Computed values

| Formula | Space group | System | Functional | Remark | Result | measured |
|---|---|---|---|---|---|---|
| WMo2S5Te | P3m1 | +1% biaxial strain in the (0001) plane, other dimensions held | GFN1-xTB (tight binding) | doubtful: it relaxed to a cell whose proportions differ from the given one's by over 8% | energy relative to the unstrained cell 2.261 meV/atom; mean in-plane stress, positive in tension 2.044 GPa | - |
| Cs1 Rb1 Se1 | P4/nmm, No. 129 | - | MS-B86bl | - | energy of formation -1.05 eV per atom | - |
| Ga1 Mn4 Si4 Zn3 | Amm2, No. 38 | - | DFT-PBEsol | - | bulk modulus 139 GPa | - |
| Co1 O6 Sn2 Zn1 | R3, No. 146 | - | HISS | - | largest spin moment on one atom 2.714 μB | - |
| Ge1 Si1 | P-4m2, No. 115 | +1% uniaxial strain along [100] | MACE-MPA-0 (machine-learned potential) | - | energy relative to the unstrained cell 0.801 meV/atom; uniaxial stress, positive in tension 1.169 GPa | - |
| Co1 P1 S1 | Pmn2_1, No. 31 | -2% uniaxial strain along [100] | DFT-HSE06 | - | volume 13.2 Å³ per atom | - |
| Br3 Cl1 Ge1 Tl2 | Immm, No. 71 | - | DFT-HSE06 | - | volume 34.1 Å³ per atom | - |
| Li2IrGa | F-43m | - | DFT-PBEsol | - | volume 13.0 Å³ per atom | Li2IrGa (Fm-3m): volume 13.77 Å³/atom (diffraction) |
| In4AuSb4As | Imm2 | - | MACE-MPA-0 (machine-learned potential) | - | transverse speed of sound in a polycrystal 1.634 km/s; elastic Debye temperature 169.5 K | - |
| Al1 Cu2 Ga1 O4 | Pnnm, No. 58 | - | DFT-PBEsol | - | static permittivity 10.1 | - |
| Mg1 O3 V1 | Cmcm, No. 63 | -3% uniaxial strain along [001], other dimensions held | PBEsol+DMFT | - | theoretical band gap 1.54 eV | - |
| N3 Nb1 Zr2 | P-3m1, No. 164 | - | DFT-r2SCAN | - | theoretical band gap 0.00 eV | - |